PBEsol gives Na3H2At (I4/mmm) ((001) biaxial strain, ε = -2%) an energy relative to the unstrained structure of 3.167 meV/atom and an average in-plane stress (tensile positive) of -1.224 GPa.
MACE-MPA-0 (machine-learned potential) gives wurtzite ZnO (P6_3mc) ((10-10) biaxial strain, ε = +2.4%) (remark: without LO-TO splitting) an ω_max(Γ) of 487 cm⁻¹. In experiments on ZnO (P63mc), the highest zone-centre phonon is 552 cm⁻¹ (the silent B1 mode, at 10 K, by inelastic neutron scattering, on a single crystal).